Relaxed structures from a DFT study of Bi on Y's site in YOF (R-3m)

They can include metastable forms and reference structures, such as a clean host or a free molecule. Learned potentials proposed many of the starting structures, and made any amorphous part.

A periodic cell (BiF22O22Y21, charge +1, net moment 1 μB), relaxed in DD-RSH-CAM:
66
Lattice="7.5924 -6.5752 0 -7.5924 -2.1917 6.2998 -1.8981 -7.6711 -6.2998" pbc="T T T"
F -0.013 -8.776 -5.614
Y 3.758 -13.132 -4.656
Y -1.896 -9.908 -4.64
Y 1.896 -9.86 -4.545
O 1.94 -14.213 -3.968
O 3.789 -11.018 -3.977
O -0.019 -10.942 -3.953
O -1.902 -7.665 -4.047
O 1.868 -7.647 -3.984
O 0.013 -13.16 -2.277
O -5.722 -9.874 -2.323
O 1.937 -9.861 -2.31
O -1.89 -9.764 -2.285
O 5.694 -9.836 -2.323
O -3.702 -6.632 -2.275
O -0.085 -6.639 -2.284
Bi -1.895 -7.678 -1.924
Y 5.694 -7.652 -1.77
Y -3.856 -10.982 -1.715
Y 0.067 -10.974 -1.704
Y 3.833 -10.919 -1.716
Y -5.714 -7.714 -1.719
Y 1.94 -7.699 -1.714
Y -0.02 -4.346 -1.723
F -1.912 -11.994 -0.753
F 1.849 -5.501 -0.754
F 1.956 -12.062 -0.748
F -5.702 -12.041 -0.697
F -7.579 -8.776 -0.689
F 3.798 -8.778 -0.699
F -0.015 -2.199 -0.694
F -3.941 -8.872 -0.627
F 0.158 -8.859 -0.617
F -1.89 -5.309 -0.634
F -1.893 -14.228 0.655
F 0.005 -11.053 0.7
F -3.809 -11.024 0.743
F 5.695 -7.673 0.678
F -5.734 -7.638 0.688
F 1.961 -7.621 0.722
F -3.817 -4.359 0.731
F 0.05 -4.358 0.706
F 3.754 -4.379 0.683
F -1.905 -7.656 0.776
Y -1.9 -12.062 1.739
Y -3.786 -8.761 1.735
Y 3.794 -8.765 1.746
Y -7.554 -8.748 1.652
Y -0.01 -8.748 1.73
Y -1.91 -5.489 1.742
Y -5.705 -5.474 1.756
Y 1.902 -5.475 1.767
O -1.891 -9.87 2.28
O 1.878 -9.853 2.288
O -7.599 -6.628 2.338
O -3.823 -6.573 2.304
O 0.01 -6.551 2.303
O -1.862 -3.273 2.326
O -3.79 -8.774 4.003
O -0.013 -8.748 4.008
O -5.719 -5.463 4.003
O -1.925 -5.485 4.005
Y -3.825 -6.575 4.542
Y -0.015 -6.556 4.54
Y -5.715 -3.283 4.533
F -1.919 -7.659 5.622

A periodic cell (BiF22O22Y21), relaxed in DD-RSH-CAM with forces of up to 0.15 eV/Å left:
66
Lattice="7.5924 -6.5752 0 -7.5924 -2.1917 6.2998 -1.8981 -7.6711 -6.2998" pbc="T T T"
F -0.012 -8.765 -5.619
Y 3.759 -13.131 -4.612
Y -1.897 -9.914 -4.604
Y 1.904 -9.856 -4.573
O 0.012 -10.958 -4.01
O 3.798 -10.971 -4.02
O -1.897 -7.673 -4.011
O 1.903 -7.667 -4.021
O 0.012 -13.151 -2.301
O -5.712 -9.871 -2.331
O -1.897 -9.89 -2.347
O 1.922 -9.865 -2.329
O 5.691 -9.853 -2.323
O -3.807 -6.568 -2.346
O 0.019 -6.57 -2.347
Bi -1.896 -7.678 -1.866
Y -3.818 -10.966 -1.751
Y 3.807 -10.944 -1.752
Y -5.699 -7.684 -1.755
Y 5.692 -7.669 -1.761
Y -0.011 -4.37 -1.753
Y 0.027 -10.963 -1.747
Y 1.914 -7.683 -1.75
F -1.9 -12.055 -0.718
F -5.704 -12.047 -0.707
F 1.907 -12.05 -0.714
F -7.584 -8.768 -0.706
F -3.92 -8.84 -0.651
F 0.125 -8.839 -0.651
F 3.798 -8.767 -0.707
F 1.891 -5.478 -0.712
F -0.011 -2.194 -0.702
F -1.896 -5.341 -0.647
F -1.892 -14.26 0.676
F -3.789 -10.994 0.692
F -0.01 -10.994 0.69
F 5.7 -7.67 0.683
F -5.721 -7.644 0.688
F 1.924 -7.646 0.693
F -3.832 -4.37 0.698
F 0.032 -4.372 0.696
F 3.793 -4.38 0.673
F -1.902 -7.665 0.869
Y -1.899 -12.053 1.726
Y -3.782 -8.76 1.73
Y -0.013 -8.757 1.731
Y 3.788 -8.77 1.727
Y -7.55 -8.743 1.692
Y -5.707 -5.466 1.734
Y -1.911 -5.494 1.734
Y 1.9 -5.483 1.735
O -1.899 -9.881 2.297
O 1.88 -9.854 2.288
O -7.599 -6.581 2.293
O -3.831 -6.561 2.303
O 0.019 -6.555 2.304
O 3.803 -6.571 2.285
O -1.901 -3.293 2.284
O -3.797 -8.766 3.994
O -0.009 -8.758 3.999
O -5.714 -5.468 3.998
O -1.91 -5.482 3.996
Y -3.815 -6.57 4.54
Y -0.003 -6.566 4.543
Y -5.705 -3.282 4.537
F -1.906 -7.666 5.6
